Compound	Space group	Case	experimental value	Method	Calculated minimum direct energy gap [eV]
strontium zinc oxide	P3$_{1}$21	(10$\bar{1}$0) surface, 16.3 Å film	SrZnO2 (Pnma): band gap 3.95 eV (nanostructure, optical absorption edge)	DFT (PBEsol)	2.115
ordered PbSe$_{0.5}$Te$_{0.5}$	R3m	(11$\bar{2}$0) surface, 8.7 Å film	bulk PbSe0.5Te0.5 (alloy, Fm-3m): band gap 0.3 eV (300 K, optical gap)	DFT (r2SCAN)	1.644
indium diiodide	Pnna	(001) surface, 5.5 Å film	-	DFT (PBEsol)	2.014
Cs$_{2}$PbCl$_{2}$At$_{2}$	I4/mmm	(100) surface, 8.5 Å film	-	hybrid DFT (HSE06)	2.978